1. L12 VPd₃, uniaxial [111] strain of +2.25%: HSE06 hybrid DFT (remark: not the ground state; doubtful) lowest optical phonon at the zone centre (negative if imaginary) 101.0 cm⁻¹
2. IrCu (space group P4mm): OFR2 energy of formation 0.1 eV/atom
3. L21 Co₂MnGa, (111)-plane biaxial strain: +2%: r2SCAN meta-GGA lowest optical phonon at the zone centre (negative if imaginary) 199.1 cm⁻¹
4. BaCaScNbO₆ (space group F4̄3m): DFT (PBEsol) (remark: doubtful) hole mass (harmonic mean over directions) 1.290 m_e
5. NaYSe2 (space group R-3m): DFT (PBEsol) lowest optical phonon at the zone centre (negative if imaginary) 123.1 cm⁻¹, mean lattice thermal conductivity at 300 K 4.047 W/(m K), lattice thermal conductivity across the c axis at 300 K 5.186 W/(m K), lattice thermal conductivity along the c axis at 300 K 1.768 W/(m K), mean lattice thermal conductivity at 300 K with a single isotope of each element 4.120 W/(m K)
6. Zr4CoPd (space group P4/mmm): MACE-MPA-0 (machine-learned potential) lowest optical phonon at the zone centre (negative if imaginary) 70.37 cm⁻¹
7. CdLa₂PbO₆ (space group R3): r2SCAN meta-GGA volume 15 Å³/atom
8. Co₄Si (space group I4/m), uniaxial [001] strain of -1%: HSE06 hybrid DFT calculated band gap 0.0 eV
9. PbP (space group R3m): rVV10 volume 30 Å³/atom
10. AgTeO (space group P1): r2SCAN meta-GGA lowest optical phonon at the zone centre (negative if imaginary) 35.33 cm⁻¹, mean electronic relative permittivity 8.246, long-wavelength refractive index (mean over directions) 2.872
11. InGaAlPTe₃ (space group Cm): DFT (PBEsol) transverse speed of sound in a polycrystal 2.082 km/s, elastic Debye temperature 225.1 K
12. Na₂MgCl₄ (space group Cmmm): r2SCAN meta-GGA volume 24 Å³/atom
13. perovskite YRuO₃: DFT (PBEsol) volume 11 Å³/atom
14. In2GaAsP2 (space group Imm2): DFT (PBEsol) calculated smallest direct gap 0.491 eV
15. Ag2CuPSe4 (space group I-4): MS-PBEl mean electron mass 0.08 m_e
16. LuTaO₄ (space group I4₁/a), keeping the LuVO₄ lattice: r2SCAN meta-GGA lowest optical phonon at the zone centre (negative if imaginary) 63.95 cm⁻¹, mean electronic relative permittivity 4.447, long-wavelength refractive index (mean over directions) 2.109, birefringence (extraordinary less ordinary index) -0.022; vs measured: unstrained LuTaO4 (M'-type fergusonite, P2/a, P2/c): electronic permittivity = 4.18 (ceramic, 300 K, infrared reflectivity fit)